DFT results

At the HSE06 level, monoclinic AgCsP2O6 (P21/c, #14) shows a calculated direct band gap of 4.82 eV, a density of 3.87 g cm⁻³ and a ΔE vs. competing phases of -10 meV/atom.
At the HSE06 level, monoclinic SrSiN2 (P21/c, #14) shows a calculated direct band gap of 4.20 eV. Measurements on it find an optical gap of 4.2 eV (roughly, at an unstated temperature).
According to HSE06, trigonal Sr2MgC3O9 (P31c, #159) has a calculated direct band gap of 6.76 eV.
According to HSE06, cubic YGd3O6 (Ia-3, #206) has a calculated direct band gap of 5.32 eV and a calculated band gap with SOC of 5.25 eV.
According to HSE06, antifluorite Mg2Ge (Fm-3m, #225) has a calculated direct band gap of 1.75 eV and a calculated band gap with SOC of 0.44 eV. When it is measured, the smallest direct gap is 1.6 eV (fluorite, Γ15 to Γ1 transition, from optical spectra) and the band gap is 0.57 eV (CaF2 type, indirect, optical).
At the HSE06 level, orthorhombic NaAl(CO3)(OH)2 (Imma, #74) shows a calculated direct band gap of 7.26 eV.
At the HSE06 level, LiSCN (Pnma) shows a calculated direct band gap of 4.96 eV.
According to HSE06, tetragonal GaAuSe2 (I-42d, #122) has a calculated direct band gap of 0.26 eV.
According to HSE06, orthorhombic Ag2LiCl3 (Cmc21, #36) has a calculated direct band gap of 3.70 eV and a calculated band gap with SOC of 3.63 eV.
At the HSE06 level, Zn4Se3S (R3m) shows a calculated direct band gap of 2.40 eV, a calculated band gap with SOC of 2.26 eV, a density of 4.93 g cm⁻³ and a ΔE vs. competing phases of 10 meV/atom.
According to r2SCAN+U, tetragonal MnPrO4 (I41/amd, #141) (remark: 4f levels left out) has a calculated direct band gap of 1.95 eV.
At the HSE06 level, cubic CrErF6 (Fm-3m, #225) (remark: 4f levels left out) shows a calculated direct band gap of 5.80 eV.